Within PBEsol, cubic MgLa2S4 in Fd-3m (remark: without LO-TO splitting) is found to have a top optical phonon of 297 cm-1.
Within PET-MAD-S 1.6 (machine-learned potential), tetragonal NaLiBr2 in P4/mmm (using the NaLiCl2 cell parameters) (remark: without LO-TO splitting) is found to have a top optical phonon of 267 cm-1.
Within PBE+D3(BJ), HfPtS4 in P2/m (-4.5% uniaxial strain along [001]) (remark: without LO-TO splitting) is found to have a top optical phonon of 355 cm-1.
Within r2SCAN, tetragonal Sr2TiNbO6 in P4/mmm (+3% (001) biaxial strain) (remark: without LO-TO splitting) is found to have a top optical phonon of 642 cm-1.
monoclinic Bi2RuFeO6 in C2/m was studied in PET-OMat-S (machine-learned potential) (remark: without LO-TO splitting), where its top optical phonon equals 633 cm-1.
Experiment gives unstrained TiO2 (rutile, P42/mnm) a highest zone-centre phonon of 826 cm⁻¹ (Raman). rutile TiO2 in P42/mnm (+2.25% biaxial strain in the (001) plane) was studied in WC (remark: without LO-TO splitting), where its top optical phonon equals 759 cm-1.
Within PBE, orthorhombic HfSnO4 in Cmmm (-1.5% strain along the [010] axis, no transverse cell relaxation) (remark: without LO-TO splitting) is found to have a top optical phonon of 760 cm-1.
Within PET-OMat-S (machine-learned potential), monoclinic HfMoN in Pm (remark: without LO-TO splitting) is found to have a top optical phonon of 600 cm-1.
Measurements on unstrained SnO2 (rutile, P42/mnm) find a highest zone-centre phonon of 779.5 cm⁻¹ (powder, 80 K, Raman spectroscopy). tetragonal rutile SnO2 (+1.6% uniaxial deformation along [001]) was studied in LAK (remark: without LO-TO splitting), where its top optical phonon equals 757 cm-1.
In2AsP in P-4m2 (+2.4% biaxial strain in the (001) plane) was studied in PBEsol (remark: without LO-TO splitting), where its top optical phonon equals 288 cm-1.
Within PET-MAD-S 1.6 (machine-learned potential), a two-dimensional structure of ZrSnS4 (+1.6% in-plane uniaxial strain perpendicular to the shortest lattice vector) (remark: without LO-TO splitting) is found to have a top optical phonon of 347 cm-1.
monoclinic Ga7BAs8 in Pm was studied in PET-OMAD-S (machine-learned potential) (remark: without LO-TO splitting), where its top optical phonon equals 550 cm-1.
orthorhombic MnCu3 in Cmmm was studied in SevenNet-0 (machine-learned potential) (remark: not the ground state; without LO-TO splitting), where its top optical phonon equals 260 cm-1.
hexagonal TiMoN2 in P63/mmc (-3% (0001) biaxial strain) was studied in PBE (remark: without LO-TO splitting), where its top optical phonon equals 623 cm-1.
As measured, SiO2 (P42/mnm) has a highest zone-centre phonon of 966.2 cm⁻¹ (Raman). orthorhombic tridymite (SiO2) in C2221 was studied in r2SCAN (remark: without LO-TO splitting), where its top optical phonon equals 1259 cm-1.
Within MACE-MPA-0 (machine-learned potential), tetragonal NbGa3 in I4/mmm (remark: without LO-TO splitting) is found to have a top optical phonon of 230 cm-1.
Within MACE-MPA-0 (machine-learned potential), tetragonal Ru4Co3Ni in P4/mmm (remark: without LO-TO splitting) is found to have a top optical phonon of 213 cm-1.
cubic FeCo3 in Pm-3m was studied in PET-OMat-S (machine-learned potential) (remark: without LO-TO splitting), where its top optical phonon equals 284 cm-1.
monoclinic Sc2HfSiO7 in Cm was studied in MACE-MPA-0+D3(BJ) (machine-learned potential) (remark: without LO-TO splitting), where its top optical phonon equals 987 cm-1.
Within MACE-MPA-0 (machine-learned potential), tetragonal Ge2HfZrO6 in P4/mmm (remark: without LO-TO splitting) is found to have a top optical phonon of 796 cm-1.
Within PBEsol, monoclinic InAl3N4 in Cm (remark: without LO-TO splitting) is found to have a top optical phonon of 728 cm-1.
Within PBE, orthorhombic Ta2S5 in Pmmn (remark: doubtful: it relaxed to a cell whose proportions differ from the given one's by over 8%; without LO-TO splitting) is found to have a top optical phonon of 539 cm-1.
Within PBEsol, cubic NaSbF6 in Fm-3m (remark: without LO-TO splitting) is found to have a top optical phonon of 628 cm-1.
anti-Ruddlesden-Popper Ca4Sb2O in I4/mmm was studied in PBE (remark: without LO-TO splitting), where its top optical phonon equals 325 cm-1.
Within PET-MAD-S 1.6 (machine-learned potential), rhombohedral SrZrN2 in R-3m (-1.6% (0001) biaxial strain) (remark: without LO-TO splitting) is found to have a top optical phonon of 618 cm-1.
FePtNi3 in I4mm was studied in EAM (force field) (remark: without LO-TO splitting), where its top optical phonon equals 300 cm-1.
Within SevenNet-0 (machine-learned potential), RuRhPtNi in Pmmm (remark: without LO-TO splitting) is found to have a top optical phonon of 204 cm-1.
In the lab, unstrained Ge (diamond type, Fd-3m) shows a highest zone-centre phonon of 301 cm⁻¹ (Raman scattering). 4H-Ge in P63/mmc (shear strain of +1.12% between the [1-100] and [0001] directions) was studied in LDA (remark: without LO-TO splitting), where its top optical phonon equals 297 cm-1.
SrAu2 in P6/mmm (-1.5% biaxial strain in the (0001) plane) was studied in PET-OMAD-S (machine-learned potential) (remark: without LO-TO splitting), where its top optical phonon equals 144 cm-1.
Within PET-OMAD-S (machine-learned potential), WC-type NbN in P-6m2 (remark: without LO-TO splitting) is found to have a top optical phonon of 540 cm-1.
Within PBEsol, cubic SrHF in F-43m (-1.5% (001) biaxial strain) (remark: without LO-TO splitting) is found to have a top optical phonon of 857 cm-1.
RbInTe2 in I4/mcm was studied in PBE (remark: without LO-TO splitting), where its top optical phonon equals 176 cm-1.